Simulation summary

Crystal  Symmetry  System  Functional  Remark  Electron band mass [m_e]  expt.
NaAgH<sub>2</sub>O<sub>2</sub>  #28  under biaxial strain of +2.4% in the (010) plane, other dimensions fixed  vdW-DF-cx  -  0.67  -
KScZr<sub>2</sub>O<sub>6</sub> (potassium scandium zirconium oxide)  #25  at 6 gigapascals  DFT (PBEsol)  -  0.72  -
ScInSn2Al2O8  Pm  at 3 GPa  DFT (r2SCAN)  doubtful  0.70  -
15R-ZnS  R3m  -2.4% uniaxial strain along [11-20]  DFT (PBE)  -  0.17  unstrained ZnS (F-43m): electron mass = 0.2 m_e (infrared cyclotron resonance in pulsed fields)
KYS<sub>2</sub> (potassium yttrium sulfide)  #166  [11-20] axis strained uniaxially by +1.5%  DFT (r2SCAN)  doubtful  0.58  -
LuH<sub>2</sub>Cl  #191  -  DFT (r2SCAN)  doubtful: the gap is so narrow that the bands may be inverted  0.57  -
SnZn<sub>3</sub>O<sub>4</sub> (tin zinc oxide)  #44  -  DFT (PBEsol)  -  0.49  -
CsPbCl<sub>2</sub>Br perovskite  #123  -3% uniaxial deformation along [100], cell otherwise fixed  SCAN  -  0.21  -
NaSbBr<sub>4</sub>  -  2D form  DFT (PBEsol)  -  0.46  -
SiO<sub>2</sub>  #182  -  DFT (PBE)  -  0.57  SiO2 (amorphous): electron mass = 0.5 m_e (film, tunnelling effective mass, thermally grown thin oxide, Fowler-Nordheim tunnelling)
Ga<sub>2</sub>AlP<sub>3</sub> (gallium aluminum phosphide)  #186  -  DFT (PBE)  -  0.34  -
Zn6GaAl3O12  Cm  -  DFT (PBE)  -  0.25  -